DFT results

Crystal & Space group & System & Functional & Remark & Result & expt. \\
\hline
Co$_{4}$AlIn$_{2}$Ge & Pmmm & - & DFT (r2SCAN) & without LO-TO splitting & highest zone-center phonon frequency 292 cm⁻¹ & - \\
Co$_{2}$RuSi$_{2}$ & I4/mmm & - & hybrid DFT (HSE06) & - & volume 11.9 Å³ per atom & - \\
C11b Ti$_{2}$Pd & - & ε$_{biax}$ = -3% in the (100) plane & DFT (PBEsol) & - & volume 15.1 Å³ per atom & unstrained Ti2Pd (I4/mmm): volume = 16.00 Å³/atom (diffraction) \\
TiNiCuSi$_{2}$ & I$\bar{4}$m2 & - & SG4 & - & density of states within about 0.2 eV of the Fermi level 0.387 states/eV per atom & - \\
CaMgFe$_{4}$O$_{6}$ & C2/m & - & DFT (LDA) & doubtful: it includes the strain energy of another functional's geometry & formation energy -1.73 eV per atom & - \\
GaAlAsSb & Pmc2$_{1}$ & - & DFT (r2SCAN) & - & lowest optical phonon at the zone centre (negative if imaginary) 53.82 cm⁻¹ & - \\
La$_{2}$Pt$_{4}$ZnAg$_{3}$ & C222 & ε$_{biax}$ = +2% in the (100) plane & SevenNet-l3i5 (machine-learned potential) & - & lowest optical phonon at the zone centre (negative if imaginary) 29.76 cm⁻¹ & - \\
Zr2Si3C4Ge & I-4m2 & - & MACE-MPA-0 (machine-learned potential) & without LO-TO splitting & highest zone-center phonon frequency 598 cm⁻¹ & - \\
CaRhCu4 & F-43m & - & WC & - & density of states within about 0.2 eV of the Fermi level 0.404 states/eV per atom & - \\
HfZrMoAu & P4mm & - & WC & - & calculated band gap 0.00 eV & - \\
Zn$_{2}$BrCl$_{3}$ & Fmm2 & - & rSCAN & doubtful: it includes the strain energy of another functional's geometry & energy of mixing from ZnCl2 and ZnBr2 in the P42/nmc structure 2.648 meV/atom & - \\
MgLa$_{2}$SiO$_{6}$ & R$\bar{3}$ & - & DFT (r2SCAN) & without LO-TO splitting & highest zone-center phonon frequency 772 cm⁻¹ & - \\